Crystal & Symmetry & Functional & Result & lab value \\
\hline
Sr$_3$Al$_2$Si$_3$ & P$\bar{6}$2m & r2SCAN & density ρ 3.05 g/cm^3; signed distance to the hull of all other phases (positive above) 95 meV/atom; cohesive energy 3.71 eV per atom; D(E$_F$) 0.30 per eV per atom & - \\
Rb2CrBr2Cl2 & Cmce & r2SCAN+rVV10 fit to orders, Monte Carlo & Curie temperature from energy mapping 199 K & - \\
cotunnite lead fluoride & - & HSE06 & average volume per atom 17 Å³/atom & volume = 16.01 Å³/atom (diffraction) \\
MgMn2B2 & Cmmm & PBEsol & density ρ 5.35 g/cm^3; D(E$_F$) 0.59 per eV per atom & - \\
WSeS & R3m & PBE & average volume per atom 23 Å³/atom & - \\
CsRuCu$_3$As$_2$ & Pnma & r2SCAN+rVV10 & average volume per atom 20 Å³/atom & - \\
RhTi$_2$Te$_4$ & P$\bar{3}$m1 & r2SCAN+D4 & formation energy -0.7 eV per atom & - \\
copper manganese arsenide & Pnma & r2SCAN linear response, mean field & linear-response MFA antiferromagnetic transition temperature T_N 709 K & - \\